{"formula": "trigonal molybdenum monophosphide", "sg": "P3m1", "case": "sulfur substitutional on phosphorus, 1 in 18", "xc": "r2SCAN", "lattice parameter along the a axis [Å]": 3.238, "lattice parameter c [Å]": 3.179, "average bond length at the dopant site (6 nearest neighbors) [Å]": 2.454, "ΔV_atom/V_atom [%]": 0.012}
{"formula": "tetragonal Mg-Zn compound Mg2Zn (101) surface", "sg": "I4/mmm", "case": "9.3 Å film", "xc": "PBE", "workfunction [eV]": 3.70}
{"formula": "monoclinic indium aluminum nitride (In3Al5N8)", "sg": "Pm", "case": "germanium substitutional on indium (site 1 of 3), 1 in 6", "xc": "PBEsol", "calculated maximum bandgap in the neighbourhood of the Fermi energy [eV]": 1.407, "calculated HOMO-LUMO energy gap ΔEHL [eV]": 0.000}
{"formula": "trigonal tin platinum sulfide (SnPtS4)", "sg": "P-3m1", "case": "arsenic substitutional on sulfur (next to 3 Pt), 1 in 16", "xc": "PET-OMat-S+D3(BJ) (machine-learned potential)", "substitutional energy [eV]": 0.82}
{"formula": "KAgSiO3", "sg": "C2/c", "case": "(001) surface, 5.0 Å film", "xc": "PBE0@PBE", "EA [eV]": 1.15}
{"formula": "trigonal Mo4S5Se3", "sg": "P3m1", "case": "tantalum substitutional on molybdenum (site 3 of 4), 1 in 12", "xc": "r2SCAN", "calculated maximum bandgap in the neighbourhood of the Fermi energy [eV]": 0.324, "calculated HOMO-LUMO energy gap ΔEHL [eV]": 0.000}
{"formula": "WCr2P3", "sg": "P-6m2", "case": "(11-20) surface, 7.8 Å film", "xc": "PBE", "remark": "doubtful", "DOS near EF (about ±0.2 eV) [states/eV per atom]": 1.132}
{"formula": "hexagonal perovskite cesium magnesium trichloride", "xc": "PBE", "lattice parameter along the a axis [Å]": 7.434, "lattice parameter c [Å]": 6.261, "density ρ [g cm⁻³]": 2.921, "mean nearest-neighbor separation [Å]": 2.760, "minimum distance between any two atoms [Å]": 2.520, "measured": "a = 7.269, c = 6.187 Å, density = 3.09 g/cm³ (hexagonal, CsNiCl3 type, single crystal, X-ray density)"}
{"formula": "trigonal HfZrS2Te2", "sg": "P3m1", "case": "neutral hafnium vacancy, 24-atom cell, from the pure elements", "xc": "MACE-MPA-0 (machine-learned potential)", "remark": "doubtful: it includes the strain energy of another functional's geometry", "defect formation energy [eV]": 4.32}
{"formula": "cubic titanium ruthenium telluride (TiRuTe)", "sg": "F-43m", "case": "antimony substitutional on tellurium, 1 in 8", "xc": "PBE", "remark": "doubtful: it includes the strain energy of another functional's geometry", "substitutional energy [eV]": 0.38}
{"formula": "rutile-type silicon dioxide (100) surface", "case": "8.5 Å film", "xc": "PBEsol", "EA [eV]": 4.14, "measured": "SiO2 (amorphous): electron affinity = 0.9 eV (298 K)"}
{"formula": "rhombohedral yttrium scandium aluminum oxide (Y2ScAlO6)", "sg": "R-3", "case": "neutral aluminum vacancy, 40-atom cell, from the pure elements", "xc": "MACE-MPA-0 (machine-learned potential)", "defect formation energy [eV]": 11.09}
{"formula": "orthorhombic hafnium germanate", "sg": "Cmmm", "case": "neutral hafnium vacancy, 24-atom cell", "xc": "LDA", "mean radial displacement of the defect's first coordination shell (positive outward) [Å]": 0.192, "maximum host-atom displacement Δr_max [Å]": 0.450}
{"formula": "orthorhombic Pd-Ni compound PdNi3 (110) surface", "sg": "Pmmm", "case": "6.2 Å film", "xc": "WC", "DOS near EF (about ±0.2 eV) [states/eV per atom]": 1.792, "spin polarization around the Fermi energy [%]": -84.43, "maximum local spin moment [Bohr magnetons]": 0.791}
{"formula": "tetragonal indium gallium arsenide (In2GaAs3)", "sg": "I-4m2", "case": "neutral interstitial arsenic, 30-atom cell, from the pure elements", "xc": "r2SCAN", "remark": "doubtful: it includes the strain energy of another functional's geometry", "defect formation energy [eV]": 3.01}
{"formula": "monoclinic barium diazenide (010) surface", "sg": "C2/c", "case": "8.7 Å film", "xc": "PBEsol", "workfunction [eV]": 1.83}
{"formula": "orthorhombic niobium vanadium nitride (Nb2VN3)", "sg": "Pmn2_1", "case": "neutral niobium vacancy (site 1 of 2), 24-atom cell", "xc": "r2SCAN", "remark": "doubtful: the moment doesn't fit the electron count, so bands are partly filled on this k-mesh", "total magnetic moment per cell [Bohr magnetons]": 1.125, "maximum local spin moment [Bohr magnetons]": 0.679}
{"formula": "orthorhombic Al3GaSb2As2", "sg": "Fmm2", "case": "silicon substitutional on gallium, 1 in 4", "xc": "PBE+D3", "remark": "doubtful: it includes the strain energy of another functional's geometry", "substitutional energy [eV]": 1.20}
{"formula": "CsCl-type PtAl (110) surface", "case": "6.6 Å film", "xc": "LDA", "remark": "doubtful: it includes the strain energy of another functional's geometry", "surface energy γ [J/m^2]": 1.32}
{"formula": "monoclinic Y2HfSiO7", "sg": "Cm", "case": "neutral oxygen vacancy (site 1 of 5), 33-atom cell, from the pure elements", "xc": "LDA", "remark": "doubtful: it includes the strain energy of another functional's geometry", "defect formation energy [eV]": 7.51}
{"formula": "rhombohedral GeBi2Te4", "sg": "R3m", "case": "ultrathin sheet, 1 layer", "xc": "rVV10", "remark": "doubtful", "EA [eV]": 4.48}
{"formula": "rock-salt niobium(IV) carbide (001) surface", "case": "8.9 Å film", "xc": "PET-OMat-S (machine-learned potential)", "surface energy γ [J/m^2]": 1.09, "measured": "NbC (Fm-3m): mean surface energy = 2.35 J/m²"}
{"formula": "trigonal sodium lithium copper chloride (NaLi2Cu3Cl6)", "sg": "P31m", "xc": "PET-OMat-S+D3(BJ) (machine-learned potential)", "formation energy from the elements [eV/atom]": -1.26}
{"formula": "hexagonal Sr-La compound SrLa", "sg": "P-6m2", "xc": "PBE+D3(BJ)", "DOS near EF (about ±0.2 eV) [states/eV per atom]": 1.706, "average band velocity magnitude at EF [10⁵ m/s]": 2.128}